Simulation summary

When NaSrRhF6 in P312 (+1.6% biaxial strain in the (0001) plane) is calculated with DD-RSH-CAM, the calculated smallest direct gap is 9.390 eV. When chalcopyrite MgGeAs2 (+2.4% biaxial strain in the (100) plane, other dimensions held) is calculated with PBE0-1/3, the calculated smallest direct gap is 2.308 eV. We ran GW (G0W0 from PBE) on HfSn4S4Se6 in P3m1 (+2% biaxial strain in the (0001) plane, other dimensions held) and found that its calculated smallest direct gap is 1.621 eV and its median optical transition energy is 5.269 eV. We ran LDA on monoclinic C4H3BrN2 in P2_1/c (at 1 GPa) and found that its calculated smallest direct gap is 3.073 eV. When monoclinic GeH2Cl2 in C2/m is calculated with HSE06, the calculated smallest direct gap is 3.998 eV. When orthorhombic LaTaO4 (+1.5% shear strain between [001] and [100]) is calculated with HSE06, the calculated smallest direct gap is 5.095 eV, the strain energy per atom is 1.009 meV per atom and the shear component of the stress tensor is 1.575 GPa. When monoclinic ZnHgSe2 in P2_1/m is calculated with r2SCAN+rVV10, the calculated smallest direct gap is 0.739 eV. We ran r2SCAN on monoclinic Cd8S6TeSe in Pm (on the lattice of Hg8S6TeSe) and found that its calculated smallest direct gap is 1.287 eV. When triclinic C6H14N2O10 in P-1 is calculated with HSE06+D3(BJ), the calculated smallest direct gap is 4.585 eV and the reciprocal of the direction-averaged inverse hole effective mass is 2.832 m_0. We ran PBEsol+U on tetragonal MgHgZn2O4 in I-42m and found that its calculated smallest direct gap is 0.733 eV. We ran PBEsol on monoclinic Sr2BiSbO4BrCl in Pm (at 8 GPa) and found that its calculated smallest direct gap is 3.501 eV. When tetragonal Sr2TaNbN2O4 in P4cc is calculated with DD-RSH-CAM, the calculated smallest direct gap is 3.467 eV. We ran vdW-DF-cx on trigonal SnSiO4 in P312 (+3% biaxial strain in the (0001) plane) and found that its calculated smallest direct gap is 2.233 eV. We ran HSE06+D3 on monoclinic RhTeCl in C2/m (+2.4% shear strain between [001] and [010]) and found that its calculated smallest direct gap is 1.790 eV, its reciprocal of the direction-averaged inverse hole effective mass is 1.430 m_0, its strain energy per atom is 1.346 meV per atom and its shear component of the stress tensor is 0.768 GPa. In the lab, unstrained RhTeCl (C2/m) shows a band gap of 0.7 eV (295 K, transmission EELS excitation onset). When CsCl-type SrO is calculated with HSE06, the calculated smallest direct gap is 4.363 eV and the reciprocal of the direction-averaged inverse hole effective mass is 0.739 m_0. In the lab, SrO (NaCl structure, Fm-3m) shows a smallest direct gap of 5.79 eV (2 K, at X). When orthorhombic MoS3 in Pnma (+2.4% biaxial strain in the (001) plane, other dimensions held) is calculated with r2SCAN, the calculated smallest direct gap is 1.379 eV. We ran HSE06 on orthorhombic Ba3SSe2 in Immm (+1.5% shear strain between [001] and [100]) and found that its calculated smallest direct gap is 3.113 eV, its reciprocal of the direction-averaged inverse hole effective mass is 0.525 m_0, its strain energy per atom is 0.908 meV per atom and its shear component of the stress tensor is 0.547 GPa. We ran HSE06 on rhombohedral In2Al3AsP4 in R3m (+1.6% biaxial strain in the (0001) plane) and found that its calculated smallest direct gap is 1.853 eV, its reciprocal of the direction-averaged inverse hole effective mass is 0.285 m_0, its strain energy per atom is 5.986 meV per atom and its average in-plane stress (tensile positive) is 2.554 GPa. When rhombohedral S is calculated with evGW@r2SCAN, the calculated smallest direct gap is 4.790 eV and the median optical transition energy is 8.998 eV. When B-Ta2O5 in C2/c (-4.5% uniaxial strain along [100]) is calculated with evGW@r2SCAN, the calculated smallest direct gap is 5.787 eV. When unstrained Ta2O5 (Amm2) is measured, the band gap is 4.0 eV (powder, diffuse reflectance). We ran rVV10 on orthorhombic C2Cl2FNS in P2_12_12_1 (+3.6% biaxial strain in the (001) plane, other dimensions held) and found that its calculated smallest direct gap is 3.512 eV. When orthorhombic LaTaN2O in Fmmm (started as Fmmm) is calculated with HSEsol, the calculated smallest direct gap is 1.589 eV and the median optical transition energy is 5.334 eV. Experimentally, LaTaN2O (alloy, Imma) has a band gap of 2.0 eV (optical measurement). We ran HSE06 on orthorhombic Ge3SeTe2 in Pmmn and found that its calculated smallest direct gap is 0.717 eV. When NaIF in I4/mmm is calculated with r2SCAN-L, the calculated smallest direct gap is 0.705 eV. We ran evGW0@r2SCAN on tetragonal Pb2HfZrO6 in P4/mmm and found that its calculated smallest direct gap is 2.441 eV. We ran DD-RSH-CAM on tetragonal Na2SiMoN4 in I-4 (on the lattice of Na2GeMoN4) and found that its calculated smallest direct gap is 4.362 eV. When triclinic C6H8B2Te4 in P-1 is calculated with r2SCAN+D3(BJ), the calculated smallest direct gap is 1.693 eV. When rhombohedral Cs2SrSe2O8 in R-3m is calculated with r2SCAN, the calculated smallest direct gap is 4.713 eV. We ran HSE06 on LiNaPb2Cl6 in R3 and found that its calculated smallest direct gap is 5.043 eV and its median optical transition energy is 7.643 eV. We ran mBJ on tetragonal RaAgSF in P4/nmm (+1.5% uniaxial strain along [001]) and found that its calculated smallest direct gap is 2.455 eV. We ran AM05 on Sr3SiO in Pnma (+2.4% biaxial strain in the (001) plane) and found that its calculated smallest direct gap is 0.337 eV. Experiment gives unstrained Sr3SiO (Pnma) a band gap of 0.84 eV (powder, diffuse reflectance). We ran HSE06 on hexagonal CsPbGeO3F in P-6m2 and found that its calculated smallest direct gap is 4.426 eV.